tetragonal MoZr2Mg (P4/mmm)
functional: SOGGA11
remark: doubtful: it relaxed to a cell whose proportions differ from the given one's by over 8%
mean atomic volume: 21.6 Å3/atom

rhombohedral Ga4HgAs4S (R3m), (10-10)-plane biaxial strain: +1.2%
functional: PET-OMat-S (machine-learned potential)
mean atomic volume: 24.8 Å3/atom

hexagonal In3PtPd2Zr3 (P-62m)
functional: r2SCAN
mean atomic volume: 19.6 Å3/atom

cubic YC (yttrium monocarbide) (F-43m)
functional: HSE06
mean atomic volume: 20.0 Å3/atom

beta1-AlCu3 (Fm-3m), (110)-plane biaxial strain: +1.5%
functional: EAM (force field)
mean atomic volume: 11.4 Å3/atom

orthorhombic MgSn2O3 (Pmn21), (001)-plane biaxial strain: +2%
functional: r2SCAN
mean atomic volume: 19.6 Å3/atom

orthorhombic PtRu7 (Fmm2)
functional: GFN1-xTB (tight binding)
mean atomic volume: 14.5 Å3/atom

orthorhombic Co2Nb2GeSi (Pmc21), at a pressure of 4 GPa
functional: PBEsol
mean atomic volume: 13.2 Å3/atom

monoclinic Al3Cu3Ag2Ni2 (Cm), at a pressure of 3 GPa
functional: PBEsol
mean atomic volume: 13.4 Å3/atom

tetragonal CuRuCaSi2 (I-4m2), (001)-plane biaxial strain: -1.5%
functional: PBEsol
mean atomic volume: 15.8 Å3/atom

UFe2P2 (P4/nmm), +1.5% biaxial strain in the (001) plane
functional: PBEsol
mean atomic volume: 13.4 Å3/atom

LaCoNiGa5 (C2/m)
functional: r2SCAN
mean atomic volume: 16.8 Å3/atom

orthorhombic POBr3 (phosphoryl tribromide) (Aem2)
functional: PET-OMat-S+D3(BJ) (machine-learned potential)
mean atomic volume: 30.1 Å3/atom
measured: POBr3 (Pnma): volume 29.13 Å³/atom (diffraction)

Zn2Gd (Fd-3m), +2% uniaxial strain along [110]
functional: PET-OMat-S (machine-learned potential)
mean atomic volume: 19.8 Å3/atom

monoclinic S (elemental sulfur) (P21/c)
functional: PET-OMAD-S+D3(BJ) (machine-learned potential)
remark: doubtful: it relaxed to a cell whose proportions differ from the given one's by over 8%
mean atomic volume: 20.8 Å3/atom
measured: volume 26.50 Å³/atom (diffraction)

WMoSSe3 (P21/m), at 0.5 GPa
functional: GFN1-xTB (tight binding)
remark: doubtful: it relaxed to a cell whose proportions differ from the given one's by over 8%
mean atomic volume: 18.6 Å3/atom